First-principles data

We ran WC on Al4NiCoFe2 in No. 123 and found that its density of states within about 0.4 eV of the Fermi energy is 0.561 states/eV per atom.
We ran r2SCAN+rVV10 on I on the S site (I_{S}) (next to 3 Ta) in WTaS4 in No. 187 (1 in 16) and found that its density of states within about 0.4 eV of the Fermi energy is 0.230 states/eV per atom.
When the (001) surface of rock-salt LaSb in Fm-3m (9.7 Å film) is calculated with PBE (remark: doubtful), the WF is 3.7 eV.
When the (100) AlInO3 surface in No. 12 (6.3 Å film) is calculated with PBEsol, the ionisation energy is 6.8 eV.
We ran PBE+D3(BJ) on the (10-10) NiAs-type SnAu surface (3.8 Å film) (remark: doubtful: it includes the strain energy of another functional's geometry) and found that its specific surface energy is 0.8 J m⁻².
We ran r²SCAN on TaNb3O10 in Pm and found that its D_calc is 4.274 g/cm3, its lattice parameter a is 5.547 Å, its b-axis lattice constant is 3.550 Å, its c-axis lattice parameter is 12.23 Å, its angle between the a and c axes of the conventional cell is 90.01 degrees and its mean interatomic distance between tantalum and its 5 nearest neighbouring atoms is 1.928 Å.
We ran PBE on Ga on the Cd site (Ga_{Cd}) in CdMgTe2 in No. 160 (1 in 7) (remark: doubtful) and found that its M_tot per cell is 0.249 μ_B and its maximum spin magnetic moment on a single atom is 0.053 μ_B.
We ran PBEsol on As on the Te site (As_{Te}) in CaTe2 in No. 205 (1 in 16) and found that its calculated widest band gap in the vicinity of the Fermi level is 1.226 eV and its calculated gap between the highest occupied and lowest unoccupied levels is 0.000 eV.
We ran LAK on a neutral missing Hf atom (v_{Hf}) in C14 Al2Hf in No. 194 (36-atom cell, Hf-rich) (remark: doubtful: it includes the strain energy of another functional's geometry) and found that its E_f is 3.0 eV.
We ran PBEsol on In on the Cd site (In_{Cd}) in MgCdS2 in No. 156 (1 in 9) and found that its ΔE_sub is 1.1 eV.
When the (110) zinc-blende ZnO surface (8.1 Å film) is calculated with HSE06@PBE, the calculated band gap Eg is 2.9 eV. In experiments on bulk ZnO (zinc blende, F-43m), the band gap is 3.27 eV.
When the (100) HgCd4S5 surface in No. 119 (8.4 Å film) is calculated with PBE, the specific surface energy is 0.3 J m⁻².
We ran r²SCAN on In2As3Sc3N8 in Pm and found that its average volume per atom is 15 Å3/atom.
When the (11-20) surface of α-LiAlO2 in R-3m (5.6 Å film) is calculated with PBE0@PBE, the calculated band gap Eg is 5.9 eV.
When the (110) cesium hexafluorosilicate surface in No. 225 (9.4 Å film) is calculated with r²SCAN, the E_vac − E_CBM is 0.8 eV.
We ran PBEsol on monoclinic scandium oxide and found that its average volume per atom is 11 Å3/atom. As measured, Sc2O3 (Ia-3) has a volume of 11.92 Å³/atom (diffraction).
When a freestanding sheet of WSSe in No. 164 (3 layers) is calculated with LDA (VWN), the average electron effective mass is 0.54 mₑ.
When Ca2SrAsBr3 in No. 123 is calculated with PBEsol, the polycrystalline P-wave velocity is 4.193 km s⁻¹, the speed of sound (shear waves, polycrystal) is 2.456 km s⁻¹ and the θD from the mean sound velocity is 259.5 K.
When C on the Ge site (C_{Ge}) in zinc-blende SiGe (12.5% C) is calculated with PBEsol, the lattice parameter a is 5.411 Å, the mean dopant–neighbour distance over the 4 closest atoms is 2.072 Å and the per-atom volume change ΔV/V0 is -7.679 %.
When Mg2BeB2O6 in Pnn2 is calculated with PBEsol, the D_calc is 3.141 g/cm3, the mean nearest-neighbour distance is 1.537 Å, the lattice parameter a is 4.468 Å, the b-axis lattice constant is 5.185 Å, the c-axis lattice parameter is 7.997 Å and the mean interatomic distance between magnesium and its 6 nearest neighbouring atoms is 2.072 Å.
We ran LDA on the (110) AlSc4N5 surface in No. 139 (4.5 Å film) and found that its E_vac − E_CBM is 2.9 eV.
When a neutral missing La atom (v_{La}) in a sheet of lanthanum tritelluride (32-atom cell) is calculated with rev-vdW-DF2, the WF is 5.5 eV.
When the (111) surface of Cu2O in Pn-3m (4.9 Å film) is calculated with PBEsol+U, the ionisation energy is 5.6 eV. In the lab, the (111) surface of Cu2O (Pn-3m) shows an ionisation energy of 5.54 eV (cuprite, simple cubic, (111) face, 300 K, photoemission with 6 eV laser light).
We ran r²SCAN on the (11-20) CSi3 surface in No. 156 (5.1 Å film) and found that its density of states within about 0.2 eV of the Fermi energy is 0.108 states/eV per atom.
We ran PBE on the (11-20) Pb2CGe surface in No. 160 (4.1 Å film) and found that its E_vac − E_CBM is 3.9 eV.
We ran vdW-DF-cx on a neutral K vacancy in K2PdCl4 in P4/mmm (under +0.75% of biaxial strain in the (001) plane, 28-atom cell) and found that its calculated gap between the highest occupied and lowest unoccupied levels is 0.000 eV.
When the (11-20) AlScN2 surface in No. 160 (8.2 Å film) is calculated with r²SCAN, the mean nearest-neighbour distance is 1.910 Å, the film thickness measured between the outermost atomic centers is 6.790 Å and the minimum interatomic distance is 1.811 Å.
We ran PBE on Al10MoW in No. 149 and found that its density of states within about 0.4 eV of the Fermi energy is 0.199 states/eV per atom.
We ran PBE on the (010) Sn3Ge3SeS2Te3 surface in No. 8 (12.4 Å film) and found that its E_vac − E_CBM is 4.0 eV.
We ran PBE on the (100) AlSc5N6 surface in No. 12 (13.4 Å film) and found that its specific surface energy is 1.1 J m⁻².
We ran r²SCAN on the (100) Pd2CaAs2 surface in No. 139 (8.6 Å film) and found that its WF is 4.2 eV.
We ran r²SCAN on a neutral missing In atom (v_{In}) (site 1 of 4) in AlIn4As5 in No. 8 (30-atom cell) (remark: doubtful: the moment doesn't fit the electron count, so bands are partly filled on this k-mesh) and found that its M_tot per cell is 1.666 μ_B and its maximum spin magnetic moment on a single atom is 0.195 μ_B.